{"compound": "TiMo₃Se₆Te₂", "space_group": "Imm2", "system": "+2.25% biaxial strain in the (010) plane", "method": "MGGAC", "density of states within about 0.4 eV of the Fermi level [states/eV per atom]": 0.391}
{"compound": "MgCd₂Cl₆", "space_group": "C2/m", "system": "on the lattice of MgZn2Cl6", "method": "evGW0@r2SCAN", "computed band gap [eV]": 6.50}
{"compound": "Ag4SiGeS6", "space_group": "Cm", "system": "at 8 GPa", "method": "MS1", "hole mass (harmonic mean over directions) [m_e]": 0.904}
{"compound": "Mg₃Cd₂Zn₃O₈", "space_group": "Cm", "system": "at 12 GPa", "method": "GLLB-SC", "hole mass (harmonic mean over directions) [m_e]": 1.518}
{"compound": "Ba4CoCuSi6", "space_group": "Fmm2", "method": "hybrid DFT (HSE06)", "remark": "doubtful", "energy of formation [eV per atom]": -0.43}
{"compound": "TaNbC₂", "space_group": "P6̄m2", "system": "at 10 GPa", "method": "WC", "density of states within about 0.2 eV of the Fermi level [states/eV per atom]": 0.396, "mean Fermi velocity [10⁵ m/s]": 4.497}
{"compound": "SrFe₂Se₆", "space_group": "P3̄1m", "method": "PBEsol+SOC", "remark": "doubtful: the cell's symmetry or starting geometry may have kept it from a lower structure", "net moment [μB per atom]": 0.19}
{"compound": "ZrNbAg12Sb2", "space_group": "I4/mmm", "method": "PET-OMat-S (machine-learned potential)", "lowest optical phonon at the zone centre (negative if imaginary) [cm⁻¹]": 38.32}
{"compound": "ScAl₂Ga₂N₅", "space_group": "I4̄m2", "system": "Imm2 order with 0% unlike pairs", "method": "hybrid DFT (HSE06)", "computed band gap [eV]": 3.69}
{"compound": "TiPd5Si", "space_group": "P4/mmm", "method": "DFT (LDA)", "density of states within about 0.2 eV of the Fermi level [states/eV per atom]": 0.468}
{"compound": "Lu₂TaNbO₈", "space_group": "P2", "method": "HSE06@PBE", "computed smallest direct gap [eV]": 5.782}
{"compound": "SrNiS₂O", "space_group": "Cmcm", "method": "AM05", "density of states within about 0.2 eV of the Fermi level [states/eV per atom]": 0.587}
{"compound": "Mo₁₂Co₃Ir", "space_group": "Fm3̄", "method": "SevenNet-0 (machine-learned potential)", "energy of formation [eV per atom]": -0.07}
{"compound": "VPb2", "space_group": "P6222", "method": "HSE12", "remark": "not the ground state", "computed band gap [eV]": 0.00}
{"compound": "Ir3PtAl4", "space_group": "P2/m", "method": "hybrid DFT (HSE06)", "computed band gap [eV]": 0.00}
{"compound": "TaZnCd₂In₃", "space_group": "C2/m", "method": "DFT-PBEsol", "density of states within about 0.2 eV of the Fermi level [states/eV per atom]": 0.259}
{"compound": "Pd₃FePt₄", "space_group": "P4/mmm", "method": "PBEsol+SOC", "net moment [μB per atom]": 0.47}
{"compound": "AgInTeSe", "space_group": "Pc", "system": "P1 order with 50% unlike pairs", "method": "optPBE-vdW", "remark": "doubtful: it includes the strain energy of another functional's geometry", "energy of formation [eV per atom]": -0.30}
{"compound": "C₇H₈S", "space_group": "P2₁", "system": "+2.4% biaxial strain in the (010) plane", "method": "r2SCAN+D3(BJ)", "mean electron mass [electron masses]": 1.36}
{"compound": "Ti₄W₅", "space_group": "I4/mmm", "system": "+1.2% uniaxial strain along [100]", "method": "DFT (r2SCAN)", "volume [Å³ per atom]": 16.2}
{"compound": "stishovite (silica)", "space_group": "P4₂/mnm", "method": "B3PW91", "computed smallest direct gap [eV]": 7.534, "observed": "optical gap 8.75 eV (single crystal, 290 K, optical absorption threshold)"}
{"compound": "HfAl2F8", "space_group": "C2/m", "system": "+1% biaxial strain in the (010) plane", "method": "TM", "hole mass (harmonic mean over directions) [m_e]": 1.925}
{"compound": "V₂CuZn", "space_group": "Ama2", "method": "DFT-PBEsol", "density of states within about 0.2 eV of the Fermi level [states/eV per atom]": 0.831}
{"compound": "Hf₅Zn", "space_group": "P4/mmm", "method": "DFT-PBEsol", "bulk modulus [GPa]": 112}
{"compound": "HfTiAu₂", "space_group": "C2/m", "system": "+2.4% uniaxial strain along [100]", "method": "DFT-PBEsol", "net moment [μB per atom]": 0.32}
{"compound": "Ba₈Sn₃GeP₈", "space_group": "P1", "system": "-0.8% biaxial strain in the (001) plane", "method": "DFT-PBEsol", "mean electron mass [electron masses]": 0.46}
{"compound": "VTi₂Si₃C₆", "space_group": "P3m1", "system": "+1% uniaxial strain along [11-20]", "method": "hybrid DFT (HSE06)", "density of states within about 0.4 eV of the Fermi level [states/eV per atom]": 0.179}
{"compound": "Na₂BrI", "space_group": "Imma", "method": "DFT (r2SCAN)", "shear modulus (Hill average) [GPa]": 11.50, "Young's modulus (Hill average) [GPa]": 28.79, "Poisson's ratio (Hill average)": 0.252, "longitudinal speed of sound in a polycrystal [km/s]": 3.158, "transverse speed of sound in a polycrystal [km/s]": 1.818}
{"compound": "Zr2Zn3Al3", "space_group": "Pmmm", "method": "DFT (r2SCAN)", "density of states within about 0.2 eV of the Fermi level [states/eV per atom]": 0.281}
{"compound": "In₄B₃P₇", "space_group": "Imm2", "system": "at 3 GPa", "method": "DFT-PBEsol", "remark": "doubtful: the gap is so narrow that the bands may be inverted", "mean electron mass [electron masses]": 0.57}
{"compound": "AuAgIn2", "space_group": "P3m1", "system": "on the lattice of AuCuIn2", "method": "DFT-PBEsol", "density of states within about 0.2 eV of the Fermi level [states/eV per atom]": 0.391}
{"compound": "SrCd2YTe4", "space_group": "Imma", "system": "Imma order with 46% unlike pairs", "method": "hybrid DFT (HSE06)", "remark": "doubtful: the average over energy may be far from the value at the Fermi level itself, and can even change the other way", "density of states within about 0.4 eV of the Fermi level [states/eV per atom]": 0.326}